First-principles data

Calculations on D-type dierbium trisulfide with r2SCAN+D4 yield a cell volume per atom of 22.9 Å^3/atom. Measurements on it find a volume of 22.95 Å³/atom (diffraction).
Calculations on GdIr2 (space group Fd-3m, No. 227) with vdW-DF-cx yield a cell volume per atom of 17.8 Å^3/atom. In experiments on it, the volume is 17.93 Å³/atom (diffraction).
With SCAN, we obtain for galaxite (manganese(II) aluminate) a cell volume per atom of 9.8 Å^3/atom.
Calculations on pyrite-type nickel diselenide with vdW-DF2 yield a cell volume per atom of 20.4 Å^3/atom. Experimentally, it has a volume of 17.67 Å³/atom (diffraction).
With vdW-DF2, we obtain for honeycomb lithium iridate a cell volume per atom of 9.8 Å^3/atom.
Calculations on B1 cadmium monoxide with GGA-PBE yield a cell volume per atom of 13.5 Å^3/atom. As measured, it has a volume of 12.95 Å³/atom (diffraction).
With optB88-vdW, we obtain for rock-salt manganous sulfide a cell volume per atom of 16.9 Å^3/atom. Measurements on it find a volume of 17.82 Å³/atom (diffraction).
With GGA-PBE, we obtain for lacunar spinel GaV4Se8 (space group F-43m) a cell volume per atom of 20.6 Å^3/atom. In the lab, GaV4Se8 (F-43m) shows a volume of 20.02 Å³/atom (diffraction).
Calculations on USi3 (uranium trisilicide) (space group Pm-3m, No. 221) with LAK yield a cell volume per atom of 16.6 Å^3/atom. In experiments on it, the volume is 16.36 Å³/atom (diffraction).
Calculations on hexagonal PtPb with GGA-PBEsol yield a cell volume per atom of 21.9 Å^3/atom. In the lab, it shows a volume of 21.49 Å³/atom (diffraction).
Calculations on RbSn2Br5 (space group I4/mcm) with AM05 yield a cell volume per atom of 33.8 Å^3/atom.
Calculations on delafossite AgInO2 (space group R-3m) with PBE+D3 yield a cell volume per atom of 14.9 Å^3/atom. Experimentally, it has a volume of 14.63 Å³/atom (diffraction).
With RPBE, we obtain for pyrophanite (manganese metatitanate) (space group R-3, No. 148) a cell volume per atom of 11.3 Å^3/atom. Measurements on it find a volume of 10.89 Å³/atom (diffraction).
Calculations on LuCo3 (space group R-3m) with optB86b-vdW yield a cell volume per atom of 13.7 Å^3/atom.
With r2SCAN0, we obtain for orthorhombic barium dihydride a cell volume per atom of 18.5 Å^3/atom. As measured, it has a volume of 18.54 Å³/atom (diffraction).
Calculations on K2SiO3 (space group P21/c) with revTPSS yield a cell volume per atom of 17.2 Å^3/atom. When it is measured, the volume is 16.80 Å³/atom (diffraction).
Calculations on LiCa3OsO6 (space group R-3c, No. 167) with r²SCAN yield a cell volume per atom of 12.1 Å^3/atom. In experiments on it, the volume is 12.17 Å³/atom (290 K, diffraction).
With BLYP, we obtain for millerite (NiS) (space group R3m) a cell volume per atom of 14.9 Å^3/atom. When it is measured, the volume is 13.96 Å³/atom (diffraction).
Calculations on Bi2ZnB2O7 (space group Pba2) with RPBE yield a cell volume per atom of 13.1 Å^3/atom. Experimentally, it has a volume of 12.13 Å³/atom (293 K, diffraction).
With GGA-PBEsol, we obtain for jalpaite (Ag3CuS2) a cell volume per atom of 17.1 Å^3/atom. Measurements on it find a volume of 18.41 Å³/atom (diffraction).
Calculations on frohbergite (iron ditelluride) with r²SCAN yield a cell volume per atom of 25.2 Å^3/atom. As measured, FeTe2 (Pnnm) has a volume of 21.44 Å³/atom (diffraction).
With vdW-DF3-opt2, we obtain for Na3Si17 (space group Fd-3m, No. 227) a cell volume per atom of 20.0 Å^3/atom.
Calculations on KBH4 (potassium tetrahydridoborate) (space group P4_2/nmc, No. 137) with vdW-DF-cx yield a cell volume per atom of 12.1 Å^3/atom. As measured, it has a volume of 12.01 Å³/atom (diffraction).
With HSE, we obtain for alpha-TeO2 (space group P41212) a cell volume per atom of 15.2 Å^3/atom. As measured, it has a volume of 14.66 Å³/atom (diffraction).